Simulation summary

| Crystal | Space group | System | Theory | Remark | Result | experiment |
|---|---|---|---|---|---|---|
| CuAlS2 (copper aluminum sulfide) | P63/mmc | -1.2% uniaxial deformation along [11-20] | vdW-DF-C09 | - | volume per atom 18.4 A^3/atom | unstrained CuAlS2 (I-42d): volume 18.38 Å³/atom (diffraction) |
| intermetallic RuNi2Al3 | P4/mmm | - | PBEsol | - | formation enthalpy -0.68 eV per atom | - |
| ZrPd2O6 (zirconium palladium oxide) | P-31m | +0.5% uniaxial deformation along [1-100] | PBEsol | without LO-TO splitting | highest optical phonon frequency at Γ 715 cm-1 | - |
| In2BiSb (indium bismuth antimonide) | P-4m2 | - | PBEsol | - | c-axis lattice thermal conductivity at room temperature 4.412 W m-1 K-1 | - |
| TaNiSi | F-43m | - | HSE06 | - | density of states within about 0.2 eV of the Fermi energy 0.497 states/eV per atom; average Fermi velocity 5.244 10⁵ m/s; G_Hill 83.67 GPa; Young's modulus E in the Hill approximation 221.0 GPa; elastic stiffness constant C11 308.7 GPa; elastic stiffness constant C12 153.4 GPa | - |
| Rb2AuF (rubidium gold fluoride) | R-3m | - | PBEsol | - | formation enthalpy -1.32 eV per atom | - |
| Nd2AuZnSi2 (neodymium gold zinc silicide) | P-6m2 | - | HSEsol | - | net spin moment 1.22 μB per atom | - |
| intermetallic Zn3Al | C2/m | (010)-plane biaxial strain: +2% | HSE06 | doubtful | average Fermi velocity 14.08 10⁵ m/s | - |
| MgZnO2 (magnesium zinc oxide) | C2/m | -2% uniaxial deformation along [010] | r2SCAN | - | longest Mg bond length in the first coordination shell 2.128 Å; mean transverse strain ε_trans 0.515 % | - |
| RbPbTlBr6 | P312 | +0.75% biaxial strain in the (11-20) plane | PET-OMAD-S (machine-learned potential) | - | volume per atom 39.4 A^3/atom | - |
| AgBTe2 | Cc | 4 GPa | WC | - | volume per atom 21.9 A^3/atom | - |
| Ba2Pb3SnS6 (barium lead tin sulfide) | C2 | - | PBEsol | doubtful: the cell and its end members may not have kept one structure | excess enthalpy over a mechanical mixture of C2/m Ba5SnS6 and C2/m Pb5SnS6 0.129 meV per atom | - |
| intermetallic ScZr4 | I4/m | - | r2SCAN | - | density of states within about 0.2 eV of the Fermi energy 1.426 states/eV per atom; free-carrier plasma energy averaged over all directions 4.307 eV; Drude plasma frequency for light polarized in the basal plane 4.275 eV; intraband plasma frequency ω_p (E ∥ c) 4.370 eV; direction-averaged ρλ 9.355 10⁻¹⁶ Ω m²; in-plane ρλ product 9.716 10⁻¹⁶ Ω m² | - |
| intermetallic Pd2In3 | P-3m1 | +2% uniaxial deformation along [11-20] | PET-OMat-S (machine-learned potential) | - | strain energy E_s 1.976 meV per atom; σ (uniaxial, tension positive) 1.535 GPa | - |
| Zn3Cd3S2Se4 | P3m1 | - | r2SCAN | - | effective mass of electrons 0.13 m0 | - |
| beta-BeO | - | +3% uniaxial deformation along [100] | HSE06+BSE | - | binding energy E_b of the lowest-energy direct exciton 0.699 eV; lowest bright exciton energy 8.353 eV; refractive index at 589 nm including excitonic effects 1.756 | unstrained BeO (hexagonal, P63mc): refractive index 1.72 (at 589 nm); unstrained BeO (wurtzite, P63mc): exciton binding energy 175 meV |